When a (001) film of ZrAgAl (about 11 Å thick (on the ordered crystal's own axes), with Au for the outermost Ag) is calculated with HISS+SOC, the theoretical band gap is 0.00 eV.
When Au(Cd) (q = 0) in cesium gold cadmium selenide CsAuCdSe2 (No. 12) (30-atom cell) is calculated with DFT-HSE06, the theoretical largest spacing between adjacent energy levels near the Fermi level is 2.091 eV and the theoretical energy separation between the highest filled and lowest empty states is 0.000 eV.
We ran MACE-MPA-0 (machine-learned potential) on a neutral Y vacancy (6-fold site) in Y3Si2 (P4/mbm) (30-atom cell, Y-rich) and found that its energy of formation is 2.87 eV.
We ran BEEF-vdW on the (100) facet of strontium copper germanide SrCu3Ge2 (No. 12) (21.3 Å film) and found that its theoretical band gap is 0.00 eV.
We ran PBEsol+DMFT on WVAsP (No. 31) and found that its largest screened d-shell local moment in the paramagnetic phase is 0.262 Bohr magnetons, its largest unscreened (instantaneous) d-shell local moment is 1.883 Bohr magnetons and its mass enhancement m*/m is 1.204.
We ran DFT-r2SCAN on the titanium tantalum nitride Ti3TaN (No. 221) and found that its mean density of states in a window of roughly ±0.4 eV centred on EF is 0.581 states/eV per atom.
When the (110) surface of WMoGe4 (P4/mmm) (4.7 Å film) is calculated with HSEsol (remark: doubtful: it includes the strain energy of another functional's geometry), the surface formation energy is 2.05 J m⁻².
We ran r2SCAN+rVV10 on the yttrium hafnium cobalt arsenide YHfCoAs2 (No. 186) (remark: doubtful: it includes the strain energy of another functional's geometry) and found that its ΔHf is -1.21 eV per atom.
When the W-Mo-Al compound W3Mo3Al2 (No. 155) is calculated with DFT-r2SCAN, the mean density of states in a window of roughly ±0.4 eV centred on EF is 0.384 states/eV per atom.
We ran DFT-r2SCAN on the (0001) facet of Mo-Pd compound MoPd2 (No. 166) (13.5 Å film) and found that its theoretical band gap is 0.00 eV.
We ran DFT-r2SCAN on Tl(In) in La-In-Al compound LaInAl (No. 62) (25% Tl) and found that its mean density of states in a window of roughly ±0.4 eV centred on EF is 0.632 states/eV per atom.
When Ga(Au) (14-fold site) in Mg-Au-Cu compound Mg4Au3Cu (No. 166) (1 in 12) is calculated with DFT-HSE06, the mean density of states in a window of roughly ±0.4 eV centred on EF is 0.263 states/eV per atom.
We ran DFT-HSE06 on H(O) (3-fold site) in perovskite InLaO3 (1 in 24) and found that its theoretical largest spacing between adjacent energy levels near the Fermi level is 4.380 eV and its theoretical energy separation between the highest filled and lowest empty states is 0.000 eV.
When the (11-20) facet of Ag-Cu compound Ag5Cu2 (No. 166) (7.0 Å film) is calculated with BEEF-vdW, the work function Φ is 4.40 eV.
We ran DFT-r2SCAN on the Zr-Pt compound ZrPt8 (No. 139) and found that its volume per atom is 15.8 Å3/atom.
We ran DFT-r2SCAN on the (001) surface of Rh2Pt3 (I4/mmm) (9.7 Å film) and found that its mean density of states in a window of roughly ±0.2 eV centred on EF is 1.787 states/eV per atom.
When Hf2AsP (No. 160) is calculated with mBEEF, the theoretical band gap is 0.00 eV.
When TaNbFe2B2 (Amm2) is calculated with DFT-HSE06, the mean density of states in a window of roughly ±0.4 eV centred on EF is 0.242 states/eV per atom, the spin polarisation of the electronic states near the Fermi level is -17.19 % and the maximum site-projected spin moment is 2.985 Bohr magnetons.
When In(Ga) (4-fold site) in Ca-Ag-Zn-Ga compound Ca2Ag4ZnGa3 (No. 21) (1 in 9) is calculated with DFT-r2SCAN, the a-axis lattice constant is 6.075 Å, the lattice constant b is 6.085 Å, the length of lattice vector c is 11.21 Å, the average distance from the dopant site to its 4 nearest neighbors is 2.757 Å and the relative change in volume per atom is 1.347 %.
When V(Sb) (q = 0) in yttrium palladium antimonide YPd2Sb (No. 194) (32-atom cell) is calculated with DFT-HSE06, the mean density of states in a window of roughly ±0.4 eV centred on EF is 0.439 states/eV per atom.
When Mg8SiGe3O16 (No. 6) is calculated with SevenNet-0 (machine-learned potential), the volume per atom is 11.2 Å3/atom.
Measurements on TiSrO3 (I4/mcm) find a band gap of 3.26 eV (perovskite, single crystal, 3 K, optical absorption). When antiferrodistortive TiSrO3 is calculated with mTASK, the theoretical largest spacing between adjacent energy levels near the Fermi level is 2.965 eV and the theoretical energy separation between the highest filled and lowest empty states is 2.965 eV.
When Zn substituting for Ga (site 2 of 5) in InGa5N5As (Cm) (1 in 15) is calculated with DFT-HSE06, the mean density of states in a window of roughly ±0.4 eV centred on EF is 0.022 states/eV per atom.
We ran DFT-HSE06 on the barium strontium oxide Ba2SrO3 (No. 71) and found that its theoretical largest spacing between adjacent energy levels near the Fermi level is 3.526 eV and its theoretical energy separation between the highest filled and lowest empty states is 3.526 eV.